A (100) slab of ZrTiSi₂ [Pmn2₁, orthorhombic] (film thickness 5.6 Å) was studied in LDA, where its electron work function equals 4.15 eV.
The (11-20) surface of BaSn5 [P6/mmm] (5.3 Å film) was studied in PBEsol (remark: doubtful), where its electron work function equals 3.50 eV.
Within LDA, a (110) slab of L10 NiCu (film thickness 7.1 Å) is found to have an electron work function of 5.17 eV.
Within PBE, a (112̄0) slab of MnFeSe₂ [P3̄m1, trigonal] (film thickness 7.6 Å) is found to have an electron work function of 4.88 eV.
A (100) film of nickel monosilicide (approximately 8 Å thick, with Al on the outermost Si sites) was studied in LDA, where its electron work function equals 4.18 eV.
Within PBE+SOC, a (112̄0) slab of TaNbC₂ [P6̄m2, hexagonal] (film thickness 3.7 Å) (remark: doubtful: the k-mesh, or the interpolation on it, may be too coarse) is found to have an electron work function of 3.90 eV.
A (100) slab of Pt2Mo-type VNi₂ (film thickness 5.1 Å) was studied in PBE, where its electron work function equals 4.39 eV.
Within BLYP, a (110) slab of rock-salt titanium(III) nitride [Fm3̄m, cubic] (film thickness 6.0 Å) is found to have an electron work function of 3.11 eV. As measured, TiN (Fm-3m) has a work function of 3.74 eV (approximate value).
A sheet of Fe₂PCl [P4mm, tetragonal] (4-layer) was studied in LDA (remark: doubtful), where its electron work function equals 3.86 eV.
The (11-20) surface of TaSiC2 [R3m] (4.8 Å film) was studied in optB88-vdW, where its electron work function equals 4.72 eV.
A (110) slab of L10 PtNi (film thickness 7.6 Å) was studied in PBEsol, where its electron work function equals 5.44 eV.
A sheet of Ge2C3 [R3m] (1 layer) was studied in LDA (remark: doubtful), where its electron work function equals 4.74 eV.
Within LDA, a (010) slab of niobium diarsenide [C2/m, monoclinic] (film thickness 6.8 Å) is found to have an electron work function of 4.78 eV.
A sheet of TaNbW2S8 was studied in r2SCAN+SOC (remark: doubtful), where its electron work function equals 6.07 eV.
A (110) slab of InCo [Pm3̄m, cubic] (film thickness 17.4 Å) was studied in PBEsol, where its electron work function equals 4.65 eV.
A sheet of 2H graphite (carbon) (4-layer) was studied in rev-vdW-DF2, where its electron work function equals 4.46 eV. Measurements on C (graphene monolayer, P63/mmc) find a work function of 4.41 eV (monolayer, UPS).